Simulation summary

crystal  space group  system  functional  remark  result  experiment
SbSeI  Pnma  cell and ions relaxed in r2SCAN+rVV10  G0W0 from r2SCAN  -  calculated band gap E$_g$ 2.19 eV  optical gap 1.63 eV (optical absorption)
BaIrO3  Pm-3m  -  DFT-PBE  -  longitudinal wave velocity v$_l$ 5.09 km s⁻¹; shear sound velocity 2.54 km s⁻¹; T$_{Debye}$ 357 K  BaIrO3 (3C): Debye temperature 335 K (calorimetric, low-temperature specific heat)
Na$_2$MoO$_4$  Fd$\bar{3}$m  -  r2SCAN0  of the electrons alone, at long wavelengths  refractive index (RI) 1.64; birefringence δ 0.000  refractive index 1.714 (powder, at 589 nm, grain immersion)
K$_2$Zn(CN)$_4$  Fd$\bar{3}$m  -  vdW-DF2  -  compression modulus 20 GPa  -
BiPS$_4$  Ibca  -  LAK  -  ΔH$_f$ -0.38 eV atom⁻¹  -
Pb2MnO4  P-421c  -  HSE06+D3  -  mean atomic volume 14.6 Å³ per atom  volume 14.98 Å³/atom (diffraction)
InP  -  -  vdW-DF2  -  longitudinal wave velocity v$_l$ 4.43 km s⁻¹; shear sound velocity 2.53 km s⁻¹; T$_{Debye}$ 272 K  longitudinal speed of sound 5.13 km/s (zincblende, 300 K), transverse speed of sound 3.1 km/s, Debye temperature 425 K (quoted as acoustic-phonon Debye temperature, approximate)
tetragonal KO$_2$  -  -  B3LYP  -  mean atomic volume 18.1 Å³ per atom  volume 18.16 Å³/atom (diffraction)